DFT results

Within PBEsol, Fr2NbSeCl5 [I4mm] (-3% uniaxial strain along [001]) is found to have a calculated E_gap of 1.51 eV. In5NP4 [Imm2] was studied in r²SCAN, where its crystallographic density D_x equals 5.057 g/cm³, its mean nearest-neighbour distance equals 2.406 angstrom, its cell length a equals 4.044 angstrom, its cell parameter along the b axis equals 20.36 angstrom, its unit-cell edge length c equals 5.679 angstrom and its average distance from the In site to its first coordination shell equals 2.437 angstrom. LaPt4Pd [F-43m] was studied in HSE06, where its mean atomic volume equals 18.1 A^3/atom. KB2NbO6 [R-3] was studied in evGW0@r2SCAN, where its calculated E_gap equals 5.23 eV. BaCdOSe [P63mc] (-0.75% biaxial strain in the (0001) plane) was studied in LDA (remark: without LO-TO splitting), where its highest phonon wavenumber at q = 0 (without LO–TO splitting) equals 522 cm-1. Cu2ScAlS3Se [P1] was studied in HSE06, where its mean atomic volume equals 20.7 A^3/atom. Fr2AuScBr2Cl4 [I4/mmm] was studied in r²SCAN, where its crystallographic density D_x equals 4.966 g/cm³, its mean nearest-neighbour distance equals 2.732 angstrom, its cell length a equals 7.978 angstrom, its unit-cell edge length c equals 10.40 angstrom and its Au-site bond length averaged over the 6 nearest neighbours equals 2.943 angstrom. Within r²SCAN, Pt7Cu [Fm-3m] is found to have a mean atomic volume of 14.9 A^3/atom. Experiment gives it a volume of 14.77 Å³/atom (diffraction). Within PBEsol, barium metatantalate (BaTa2O6) [C2/m] is found to have a static dielectric constant of 14.2. Experimentally, BaTa2O6 (phase not stated) has a static permittivity of 22 (film, sputtered). Within BEEF-vdW, Y2PtZn [Amm2] is found to have a mean atomic volume of 23.1 A^3/atom. YGaF6 [Fm-3m] (+1% equibiaxial strain in (001)) was studied in PBEsol (remark: without LO-TO splitting), where its highest phonon wavenumber at q = 0 (without LO–TO splitting) equals 620 cm-1. Within WC, InAlBP3 [Cm] (+2.4% axial strain along [010] at fixed cross-section) is found to have a calculated minimum direct band gap of 0.667 eV. TaVGe [Fmmm] was studied in r²SCAN, where its crystallographic density D_x equals 10.83 g/cm³, its mean nearest-neighbour distance equals 2.556 angstrom, its cell length a equals 5.178 angstrom, its cell parameter along the b axis equals 8.345 angstrom, its unit-cell edge length c equals 8.648 angstrom and its V-site bond length averaged over the 15 nearest neighbours equals 2.995 angstrom. CdHgZn2S4 [R3m] was studied in PBEsol+U, where its mean atomic volume equals 21.6 A^3/atom. Within PBEsol, YO2 [Immm] (constrained to the LaO2 lattice) is found to have a calculated minimum direct band gap of 3.016 eV. SrBi2O4 [C2/m] was studied in r²SCAN, where its crystallographic density D_x equals 7.155 g/cm³, its mean nearest-neighbour distance equals 2.211 angstrom, its cell length a equals 11.92 angstrom, its cell parameter along the b axis equals 3.624 angstrom, its unit-cell edge length c equals 6.592 angstrom and its lattice parameter β (conventional cell) equals 111.8 °. tetragonal tungstia [P4/nmm] was studied in r2SCAN0, where its calculated minimum direct band gap equals 2.792 eV. Experimentally, WO3 (P21/c) has a smallest direct gap of 3.5 eV (direct optical gap, photoelectrochemical). barium zinc tungstate (Ba2ZnWO6) [Fm-3m] was studied in PBEsol, where its calculated E_gap equals 2.94 eV. Within TM, Ba2ZrTiO6 [Fm-3m] (-0.75% strain applied along the [111] axis) is found to have an energy difference ΔE with respect to the unstrained lattice of 0.700 meV per atom and an applied uniaxial stress (σ > 0 for tension) of -1.928 GPa. Within PBEsol, Ir3Co [Pm-3m] is found to have a frequency of the lowest Γ-point optical mode (negative values denote imaginary frequencies) of 116.9 cm-1, a λ_e-ph of 0.505 and a 300 K electron mean free path of 5.003 nm. Cs2Sn2Br4ClI [Amm2] was studied in EV93, where its CBM effective mass equals 0.21 mₑ. AgZn2InSe4 [I-42m] was studied in SevenNet-0 (machine-learned potential) (remark: without LO-TO splitting), where its highest phonon wavenumber at q = 0 (without LO–TO splitting) equals 196 cm-1. InAl3P2As2 [Cmm2] was studied in TASK, where its calculated E_gap equals 2.24 eV. ScInAl2N4 [C2/m] (-0.8% equibiaxial strain in (100)) was studied in PET-OMat-S (machine-learned potential), where its directionally averaged lattice thermal conductivity κ_L at room temperature equals 11.60 W/m-K and its average κ_L at room temperature (isotopically pure) equals 11.61 W/m-K. SrCa3S4 [P4/mmm] (-1.5% strain applied along the [110] axis) was studied in r2SCAN+D3(BJ), where its mean atomic volume equals 23.6 A^3/atom. Within HSE06, ilmenite-type zinc tin trioxide [R-3] (-1.5% equibiaxial strain in (0001)) is found to have a calculated minimum direct band gap of 3.544 eV. When unstrained ZnSnO3 (R-3) is measured, the band gap is 3.7 eV (powder, optical absorption). CuPdAs [P4/nmm] was studied in PBEsol, where its mean atomic volume equals 14.6 A^3/atom. Lu3GaC [Pm-3m] was studied in HSE06, where its ΔH_f equals -0.64 eV per atom. NaIrSe2 [P-3m1] was studied in r²SCAN, where its mean atomic volume equals 20.5 A^3/atom. Within PET-OMat-S (machine-learned potential), InAl3N4 [Amm2] (-2.4% strain applied along the [100] axis) is found to have a mean atomic volume of 11.8 A^3/atom. AgAlO2 [Pna21] (+3.6% shear strain between [001] and [010]) was studied in HSE06, where its calculated E_gap equals 2.38 eV. Measurements on unstrained AgAlO2 (Pna21) find a band gap of 2.83 eV. Within PET-OMAD-S (machine-learned potential), magnesium boronitride (Mg3BN3) [P4/mmm] (+1% strain applied along the [001] axis) is found to have a frequency of the lowest Γ-point optical mode (negative values denote imaginary frequencies) of 165.4 cm-1.